tetragonal Cu2HfSc (No. 139) by DFT-PBEsol -> mean atomic volume 16 Å3/atom
tetragonal AgCu2Pd (No. 123) by DFT-PBEsol -> mean atomic volume 13 Å3/atom
tetragonal Zr3GeO8 (No. 121) by r²SCAN+D3(BJ) -> mean atomic volume 11 Å3/atom [observed: volume 10.91 Å³/atom (diffraction)]
B19 AuCd (Pmma) by DFT-r2SCAN -> mean atomic volume 19 Å3/atom [observed: volume 18.27 Å³/atom (diffraction)]
KAlTe2 (C2) by DFT-r2SCAN -> mean atomic volume 43 Å3/atom
hexagonal AlInPt2Zn4 (No. 187) by DFT-PBEsol -> mean atomic volume 16 Å3/atom
cubic Sc2CaO4 (No. 227) by MACE-MPA-0+D3(BJ) (machine-learned potential) -> mean atomic volume 13 Å3/atom [observed: Sc2CaO4 (Pnma): volume 11.80 Å³/atom (diffraction)]
delafossite AgAlO2 (R-3m) by HSE12 -> mean atomic volume 11 Å3/atom [observed: AgAlO2 (P63/mmc): volume 11.09 Å³/atom (diffraction)]
cubic SnCoMn2 (No. 216) by PET-OMat-S (machine-learned potential) -> mean atomic volume 14 Å3/atom
tetragonal Zn2GeSiN4 (No. 82) by DFT-r2SCAN -> mean atomic volume 11 Å3/atom
ScZr4 (I4/m) by DFT-r2SCAN -> mean atomic volume 23 Å3/atom
hexagonal Xe (No. 194), pressure: 1.5 GPa by rVV10 -> mean atomic volume 47 Å3/atom
monoclinic HgCN2 (No. 14) by rVV10 -> mean atomic volume 16 Å3/atom [observed: volume 15.25 Å³/atom (diffraction)]
Cu3AsSe3S (R3m) by r²SCAN+D4 -> mean atomic volume 20 Å3/atom
rhombohedral SiO2 (No. 155), pressure: 5 GPa by BKS (force field) -> mean atomic volume 15 Å3/atom [observed: SiO2 (P3221) at ambient pressure: volume 12.57 Å³/atom (diffraction)]
LuSc2S3 (P-3m1) by DFT-HSE06 -> mean atomic volume 18 Å3/atom
trigonal Bi2In2Te5 (No. 164) by SCAN+rVV10 -> mean atomic volume 32 Å3/atom
rhombohedral Cu3Mg2Ge (No. 166) by PET-OMat-S (machine-learned potential) -> mean atomic volume 15 Å3/atom
orthorhombic Pd2Ta (No. 63), +0.8% (001) biaxial strain by MACE-MPA-0 (machine-learned potential) (remark: doubtful) -> mean atomic volume 16 Å3/atom [observed: unstrained Pd2Ta (Immm): volume 15.36 Å³/atom (diffraction)]
tetragonal YPO2F2 (No. 115) by SevenNet-0 (machine-learned potential) -> mean atomic volume 13 Å3/atom
rhombohedral Ga3InPAs3 (No. 160) by DFT-PBEsol -> mean atomic volume 23 Å3/atom
tetragonal Ga2CoNb (No. 123), uniaxial strain ε = -1% along [100] by HSE12s (remark: doubtful) -> mean atomic volume 15 Å3/atom
6H-SiC (No. 186) by DFT-r2SCAN -> mean atomic volume 10 Å3/atom [observed: volume 10.36 Å³/atom (6-layer polytype, diffraction)]
orthorhombic TlK2Cl3 (No. 71) by MACE-MPA-0 (machine-learned potential) -> mean atomic volume 34 Å3/atom